Computed values

[hybrid DFT (HSE06)] Pd₇Cd (Fm3̄m, #225), +1.2% biaxial strain parallel to (110): density of states within about 0.2 eV of the Fermi energy = 1.088 states/eV per atom, strain energy per atom = 2.736 meV atom⁻¹, direction-averaged in-plane stress σ_ip (positive for tension) = 2.285 GPa
[DFT (r2SCAN)] InGa₃Al₂As₂Sb₄ (P1, #1), under uniaxial strain of -1% in the [010] direction: strain energy per atom = 0.816 meV atom⁻¹, tension-positive uniaxial stress = -0.910 GPa
[hybrid DFT (HSE06)] Al5P4Sb (R3m), -0.75% uniaxial strain along [0001]: a = 3.966 Å, length of lattice vector c = 48.34 Å, D_calc = 2.878 g/cm^3, mean nearest-neighbor separation = 2.384 Å, shortest bond length from P to its first coordination sphere = 2.354 Å, maximum distance from P to its first-shell neighbors = 2.405 Å
[DFT (LDA)] MoTlOCl₄ (C2, #5): maximum site-projected spin moment = 0.334 Bohr magnetons
[DFT (r2SCAN)] HfZrV6Ge4 (Amm2) (remark: doubtful: the average over energy may be far from the value at the Fermi level itself, and can even change the other way): density of states within about 0.4 eV of the Fermi energy = 0.481 states/eV per atom
[HSEsol] Pd₃Sn (Fm3̄m, #225): density of states within about 0.2 eV of the Fermi energy = 0.311 states/eV per atom, average Fermi velocity = 11.23 10⁵ m/s
[r2SCAN0+SOC] NaCuGa2Te4 (I-42m): theoretical energy gap = 1.23 eV
[hybrid DFT (HSE06)] BaIn₂B₂O₇ (Cmcm, #63): volume per atom = 14.3 Å³/atom
[DFT (PBEsol)] Zr₂AuNiCu₂In₂ (P4̄m2, #115): density of states within about 0.2 eV of the Fermi energy = 0.234 states/eV per atom
[rev-vdW-DF2] Sn₃SSe₅ (Cm, #8), lattice parameters set to Pt₃SSe₅ values: density of states within about 0.2 eV of the Fermi energy = 0.280 states/eV per atom
[EAM (force field)] WTa5Al2 (P-4m2): Voigt–Reuss–Hill shear modulus = 60.05 GPa, E_Hill = 161.3 GPa, stiffness matrix element C11 = 309.2 GPa, stiffness matrix element C12 = 111.1 GPa, stiffness matrix element C13 = 105.7 GPa, stiffness matrix element C33 = 281.2 GPa
[DFT (PBEsol)] SrScAgTe₃ (P2₁/m, #11) (remark: doubtful: the gap is so narrow that the bands may be inverted): electron effective mass m* = 0.43 m_0
[rSCAN] Zr₂GeAsTe₂ (P4̄m2, #115): reflectance (589 nm) = 48.57 %, index of refraction n for 589 nm light = 4.190, optical constant k at λ = 589 nm = 2.378, index of refraction n for 193 nm light = 1.506, optical constant k at λ = 193 nm = 2.578
[DFT (r2SCAN)] B-Ta₂O₅ (C2/c, #15): hole effective mass (harmonic mean over directions) = 3.900 m_0
[hybrid DFT (HSE06)] HfCoSi (Pnma, #62), +2.4% biaxial strain parallel to (001): theoretical energy gap = 0.00 eV
[SCAN+rVV10] Sr₂YO₃ (P3̄m1, #164), P3m1 atomic arrangement with 17% mixed pairs: theoretical energy gap = 0.00 eV
[GW (G0W0@HSE06)] Mo₂SSe₂Te (P3m1, #156): theoretical energy gap = 1.10 eV
[DFT (LDA)] C₂Cl₄N₃As (Cmcm, #63): theoretical smallest direct gap = 2.754 eV
[DFT (r2SCAN)] Ti3Re8Al (P3m1), -3% biaxial strain in the (0001) plane: perpendicular strain ε_⊥ along the (0001) normal = 3.035 %
[SevenNet-l3i5 (machine-learned potential)] Ba₂FeZnN (P4/mmm, #123) (remark: not the ground state): lowest optical phonon frequency at Γ (imaginary shown as negative) = 48.40 cm⁻¹
[DFT (LDA)] cubic Laves phase PuPt₂: volume per atom = 17.9 Å³/atom; vs experiment: volume 18.53 Å³/atom (diffraction)
[N12] C₄H₄TlI₃N₂ (P1̄, #2), at 4 GPa (remark: doubtful): hole effective mass (harmonic mean over directions) = 2.742 m_0
[HISS+SOC] ordered Hf₀.₈Zr₀.₂Se₂, atomically thin sheet, under an in-plane biaxial strain of +1.5%: theoretical smallest direct gap = 2.362 eV
[PET-MAD-S 1.6 (machine-learned potential)] In₃GaNSb₃ (Pm, #6) (remark: without LO-TO splitting): highest optical phonon frequency at Γ = 522 cm⁻¹